Computed values

Ni6GaAs (P4/mmm) was studied in DFT-HSE06, where its theoretical band gap equals 0.0 eV.

Within DSH, BaAlSnH (P3m1) (constrained to the SrAlSnH lattice) is found to have a theoretical band gap of 1.1 eV.

Y3BiO4Se2 (Amm2) was studied in mBEEF, where its theoretical band gap equals 2.2 eV.

barium metatantalate (BaTa2O6) (P-31m) was studied in HSE12s, where its theoretical band gap equals 6.3 eV. When BaTa2O6 (orthorhombic) is measured, the band gap is 4.1 eV.

Within DFT-HSE06, TiNb3CN3 (Pm-3m) is found to have a theoretical band gap of 0.0 eV.

Within DFT-HSE06, Nb3CrC4 (Pm-3m) (-2% biaxial strain in the (001) plane) is found to have a theoretical band gap of 0.0 eV.

Within PBE0, TiSiO4 (F-43m) is found to have a theoretical band gap of 6.5 eV.

ordered Sc0.25Al0.75N (R3m) was studied in HSEsol, where its theoretical band gap equals 4.1 eV.

Within DFT-HSE06, Y2MnCo2 (Immm) is found to have a theoretical band gap of 0.0 eV.

Ba3Cd2Sb4 (C2/m) was studied in AM05, where its theoretical band gap equals 0.0 eV.

Within DFT-HSE06, Sc2In2AlN5 (R-3m) is found to have a theoretical band gap of 2.6 eV.

Within evGW@r2SCAN, NaMgBN2 (I-4m2) is found to have a theoretical band gap of 4.4 eV.

LaPO4 (I41/a) was studied in DFT-PBEsol (remark: doubtful: two programs disagree under PBEsol), where its theoretical band gap equals 4.5 eV. When LaPO4 (P21/c) is measured, the optical gap is 8.0 eV (host exciton creation energy near 10 K).

HfSTe (P-3m1) was studied in DFT-HSE06, where its theoretical band gap equals 0.0 eV.

Within B3PW91, LiHfIrGe (F-43m) (shear strain of +4.5% between the [001] and [110] directions) is found to have a theoretical band gap of 2.1 eV.

Within DFT-HSE06, AlBN2 (P3m1) (under 10 GPa pressure) is found to have a theoretical band gap of 5.6 eV.

Within DFT-PBEsol, PbSiO4 (I-4) is found to have a theoretical band gap of 1.8 eV.

Within DFT-HSE06, half-Heusler TaIrGe (constrained to the TaIrSi lattice) is found to have a theoretical band gap of 1.6 eV. Experimentally, unstrained TaIrGe (cubic half-Heusler (LiAlSi-type), F-43m) has a band gap of 1.64 eV (ceramic, 300 K, UV-vis diffuse reflectance).

NbZrCN (R3m) was studied in DFT (LDA), where its theoretical band gap equals 0.0 eV.

Within DFT-HSE06, CaMn2As2 (P-3m1) (+2% biaxial strain in the (0001) plane) (remark: not the ground state; doubtful) is found to have a theoretical band gap of 0.3 eV.

InPtAl5 (P4/mmm) was studied in r2SCAN-L, where its theoretical band gap equals 0.0 eV.

zinc indium selenide (ZnIn2Se4) (R3m) (constrained to the ZnIn2S4 lattice) was studied in r2SCAN+D4, where its theoretical band gap equals 0.7 eV. In the lab, unstrained ZnIn2Se4 (phase not stated) shows a band gap of 1.82 eV (one of three discrepant reported values).

Within DFT-HSE06, spinel CdIn2O4 (Fd-3m) (+1% uniaxial strain along [001]) is found to have a theoretical band gap of 2.5 eV.

Cs2Li4PSb (Pmm2) was studied in DFT-HSE06, where its theoretical band gap equals 1.2 eV.